According to r2SCAN, YNbS$_{4}$ [C2/c, no. 15] has a volume of 21.7 Å³ per atom. According to rVV10, TiNbB$_{4}$ [Pmmm, no. 47] (1 + 1 superlattice) has a volume of 9.0 Å³ per atom. According to r2SCAN, InTlSe2 [R3m] has a volume of 27.1 Å³ per atom. Experimentally, InTlSe2 (I4/mcm) has a volume of 27.90 Å³/atom (diffraction). According to AM05, Cd$_{3}$SSe$_{2}$ [P3m1, no. 156] has a volume of 27.3 Å³ per atom. According to rVV10, B$_{2}$BrI$_{5}$ [Pm, no. 6] (at 8 GPa) has a volume of 26.7 Å³ per atom. According to r2SCAN, C$_{2}$GeSi$_{5}$ [Pmm2, no. 25] has a volume of 15.2 Å³ per atom. At the GFN1-xTB (tight binding) level, NaAg4Br5 [I4/mmm] (+0.8% biaxial strain in the (001) plane) shows a volume of 25.1 Å³ per atom. At the PBEsol level, InAl$_{2}$NAs$_{2}$ [Imm2, no. 44] shows a volume of 19.6 Å³ per atom. At the PET-MAD-S 1.6 (machine-learned potential) level, ZnCd$_{2}$C$_{3}$N$_{6}$ [C2/m, no. 12] shows a volume of 12.2 Å³ per atom. At the HSE06 level, NiZnGa [Amm2, no. 38] shows a volume of 15.0 Å³ per atom. According to r2SCAN, CaAuAs [P6$_{3}$mc, no. 186] (remark: doubtful) has a volume of 22.5 Å³ per atom. According to PBEsol, Sr$_{5}$CaMg$_{2}$Ag$_{4}$ [I4/mmm, no. 139] has a volume of 29.8 Å³ per atom. At the MACE-MPA-0 (machine-learned potential) level, SrRhP [P$\bar{6}$m2, no. 187] shows a volume of 21.7 Å³ per atom. At the HISS level, CdCN$_{2}$ [I$\bar{4}$2d, no. 122] shows a volume of 16.7 Å³ per atom. Experimentally, CdCN2 (R-3m) has a volume of 13.10 Å³/atom (diffraction). At the PET-OMat-S+D3(BJ) (machine-learned potential) level, AuAlSe$_{2}$ [Pccm, no. 49] shows a volume of 24.8 Å³ per atom. At the HSE06 level, In2NSb [R3m] shows a volume of 22.4 Å³ per atom. At the PBEsol level, TaNbAu$_{3}$ [Cmcm, no. 63] shows a volume of 17.0 Å³ per atom. At the PBEsol+D3(BJ) level, BaGa2 [Fd-3m] shows a volume of 22.6 Å³ per atom. According to MACE-MPA-0 (machine-learned potential), Mn$_{2}$SnSe$_{4}$ [Cmmm, no. 65] has a volume of 23.0 Å³ per atom. According to LDA, LuZrF$_{6}$ [Fm$\bar{3}$m, no. 225] has a volume of 18.1 Å³ per atom. At the LDA level, AgZnSbO$_{4}$ [I$\bar{4}$, no. 82] shows a volume of 15.3 Å³ per atom. At the PBEsol level, Pt$_{5}$PdSi$_{3}$ [Amm2, no. 38] shows a volume of 14.3 Å³ per atom. According to vdW-DF-cx, Ir$_{4}$Tl$_{4}$AlB [C2/m, no. 12] has a volume of 17.8 Å³ per atom. At the PET-OMat-S (machine-learned potential) level, Li3RhO4 [Cmmm] (+1% biaxial strain in the (010) plane) shows a volume of 9.1 Å³ per atom.